erbium cobaltite perovskite; HSE06 hybrid DFT (remark: 4f levels left out); computed least direct gap: 3.26 eV
K<sub>4</sub>NiPd<sub>3</sub>F<sub>12</sub> (potassium nickel palladium fluoride) [Im-3m, no. 229]; r2SCAN+U; energy of formation: -2.26 eV per atom
lead tetrafluoride [I4/mmm, no. 139]; AFQMC on cohesion (against r2SCAN); correction by AFQMC to the cohesive energy: 0.07 eV per atom
CsLi<sub>2</sub>FeF<sub>6</sub> (cesium lithium iron fluoride) [Imm2, no. 44]; r2SCAN+U; largest atomic moment: 4.11 μB; magnetisation: 0.00 T; lead of parallel spins over the best other order: -1 meV per magnetic atom
NaBeP (sodium beryllium phosphide) [P4/nmm, no. 129], gap: HSE06; the Bethe-Salpeter equation (on r2SCAN's bands); binding energy of the lowest singlet exciton by the Bethe-Salpeter equation: 0.185 eV; separation of the lowest singlet from the first that isn't dark: 78 meV; height of the lowest singlet exciton above the lowest triplet: 20.4 meV
intermetallic Ca<sub>2</sub>Pd<sub>3</sub>Be [R-3m, no. 166]; r2SCAN meta-GGA; volume: 17.6 Å³ per atom
Lu<sub>2</sub>B<sub>4</sub>O<sub>8</sub>(C<sub>2</sub>O<sub>4</sub>) [P-1, no. 2]; DD-r2SCANH with spin-orbit coupling; excess of the least direct gap over the band gap by DD-r2SCANH: 0.06 eV
CrNi<sub>6</sub>Si (chromium nickel silicide) [P4/mmm, no. 123], no spin; r2SCAN meta-GGA; computed band gap: 0.00 eV
wolframite-type gallium tantalate; DD-r2SCANH with spin-orbit coupling; computed band gap: 5.98 eV [measured: band gap 4.61 eV (powder, diffuse reflectance)]
LaTa<sub>2</sub>Si<sub>2</sub>C [P4/mmm, no. 123]; r2SCAN meta-GGA; net moment: 0.00 μB per atom
CuHgSeBr [Pmma]; DFT (PBE); volume: 27.4 Å³ per atom [measured: volume 25.45 Å³/atom (diffraction)]
LiSc<sub>2</sub>CoSi<sub>2</sub> (lithium scandium cobalt silicide) [P-62m, no. 189]; PBEsol, fully quasi-harmonic; mean linear thermal expansion at 300 K in the full quasi-harmonic approximation by PBEsol: 11.7 10⁻⁶/K